Simulation summary

crystal  space group  expt.  method  result
IrSbP  #18  -  HSE06 hybrid DFT  calculated band gap 0.69 eV
Ba4CaPtCd2  Fmmm  -  r2SCAN meta-GGA  mass per unit volume 5.22 g/cm3; energy above the lowest-energy combination of other phases 65 meV per atom; cohesion energy 2.66 eV per atom; density of states at the Fermi level 0.78 per eV per atom
LiMgVO4  I-4  LiMgVO4 (Cmcm): band gap = 3.43 eV (powder, UV-Vis diffuse reflectance)  HSE06 hybrid DFT  calculated E_g (direct) 5.58 eV
KCu₄Sb₂Se₂  #123  -  r2SCAN+rVV10  calculated band gap 0.00 eV